DFT results

According to HSE06+D3, Br3 Te1 (Cm) has a volume of 36.8 Å³/atom.
At the DFT (PBEsol) level, Ba1 La1 (P6̄m2) (with the lattice vectors of BaSr) shows a mean distance to the nearest neighbour of 4.244 Å and a mean distance from the La site to its 12 nearest neighbours of 4.265 Å.
According to PBEsol+DMFT, ruthenium aluminide (P2/m) has a largest lasting moment of a d shell in the paramagnet of 0.141 μB, a largest instantaneous moment of a d shell of 1.406 μB and a mass enhancement of the quasiparticles of 1.207.
According to r²SCAN+D3(BJ), scandium oxybromide (Imma) has a lowest optical phonon at the zone centre (negative if imaginary) of 46.69 cm⁻¹.
Experiment gives unstrained CdSnO3 (ilmenite, R-3) a band gap of 3.07 eV. At the GW (G0W0@PBE) level, ilmenite cadmium metastannate (R3̄) (+1.5% uniaxial deformation along [112̄0]) shows a theoretical smallest direct gap of 2.336 eV.
According to HSE06+D3, Cl1 Ga1 Te1 (P2₁/m) has a theoretical band gap of 1.88 eV.
According to DSH, Ba1 Ga4 O8 Sr1 (P3̄1m) has a theoretical band gap of 6.43 eV.
In experiments on unstrained AlN (P63mc), the volume is 10.43 Å³/atom (diffraction). At the mBEEF level, AlN (Fm-3m) (-2.4% biaxial strain in the (001) plane) shows a volume of 7.9 Å³/atom.
According to MACE-MPA-0 (machine-learned potential), Al1 La3 Mg2 Y3 Zn3 (Imm2) has a shear modulus (Hill average) of 23.36 GPa, a Young's modulus (Hill average) of 59.91 GPa, a Poisson's ratio (Hill average) of 0.282, a longitudinal speed of sound in a polycrystal of 3.920 km/s, a transverse speed of sound in a polycrystal of 2.159 km/s and an elastic Debye temperature of 240.7 K.
At the r²SCAN-L level, B4 Zr3 (Immm) (with the lattice vectors of Nb₃B₄) shows a density of states within about 0.2 eV of the Fermi level of 0.407 states/eV per atom.
According to DFT (PBEsol), Mo1 Sn1 W1 (I4/mmm) (P = 3 GPa) has a lowest optical phonon at the zone centre (negative if imaginary) of 63.53 cm⁻¹.
At the hybrid DFT (HSE06) level, Fe3 Mn1 (P6₃/mmc) shows a net magnetic moment of 3.36 μB/atom.
According to r²SCAN+rVV10, Nb4Si3GeS4 (I-42m) has a lowest optical phonon at the zone centre (negative if imaginary) of 102.2 cm⁻¹.
At the hybrid DFT (HSE06) level, LiZrIrGe (F-43m) shows a mean electron effective mass of 0.48 m_e.
At the DFT (PBEsol) level, As1 Br6 Li2 Rb1 (R3̄) shows a volume of 31.5 Å³/atom.
According to r²SCAN+rVV10, titanium(IV) sulfide (Pa3̄) has a density of states within about 0.4 eV of the Fermi level of 0.537 states/eV per atom.